Simulation summary

brookite titania (space group Pbca), -0.5% uniaxial strain parallel to [010] / Buckingham (force field) / mean atomic volume: 10.6 A^3/atom [experiment: unstrained TiO2 (Pbca): volume = 10.72 Å³/atom (diffraction)]
Ni3Hg2Ga (space group P4/mmm) / DFT-PBE / mean atomic volume: 14.7 A^3/atom
ordered Zr₀.₂Ti₀.₈N (space group Immm), under 3 GPa / AM05 / mean atomic volume: 9.8 A^3/atom
ordered Hg₀.₅Zn₀.₅S (space group P3m1) / DFT-PBEsol / mean atomic volume: 22.1 A^3/atom
Al₃PAs₂ (space group Imm2), -1% uniaxial strain parallel to [010] / PET-OMAD-S (machine-learned potential) / mean atomic volume: 21.9 A^3/atom
ordered Hf₀.₅Zr₀.₂₅Ti₀.₂₅N (space group Pmm2), (001) biaxial strain, ε = +2% / DFT-PBE / mean atomic volume: 11.7 A^3/atom
SnSi₅ (space group P3m1) / GFN1-xTB (tight binding) / mean atomic volume: 23.4 A^3/atom
HfTiN (space group Cmmm) / DFT-PBEsol / mean atomic volume: 13.5 A^3/atom
AlSb (aluminum antimonide) (space group Pmmn) / PET-OMat-S (machine-learned potential) / mean atomic volume: 23.6 A^3/atom [experiment: AlSb (F-43m): volume = 28.86 Å³/atom (diffraction)]
La4HfZr2O12 (space group R-3), +1% uniaxial strain along [11-20] / PET-OMat-S (machine-learned potential) / mean atomic volume: 14.0 A^3/atom
Cu3TaSe2S2 (space group Cmm2), +1% biaxial strain in the (001) plane / DFT-PBEsol / mean atomic volume: 21.3 A^3/atom
spinel zinc rhodium oxide / DFT-PBE / mean atomic volume: 11.4 A^3/atom [experiment: volume = 11.12 Å³/atom (diffraction)]
SnO₂ (stannic oxide) (space group P6₄22) / MACE-MPA-0 (machine-learned potential) / mean atomic volume: 23.0 A^3/atom [experiment: SnO2 (P42/mnm): volume = 11.92 Å³/atom (diffraction)]
Sr₂NbTiO₆ (space group I4/m) / DFT-r2SCAN / mean atomic volume: 12.5 A^3/atom
Bi₂TiAlO₆ (space group Fm3̄m), under 6 GPa / DFT-PBE / mean atomic volume: 11.3 A^3/atom
B₂NP (space group P4̄m2) / PBE+D3(BJ) / mean atomic volume: 8.6 A^3/atom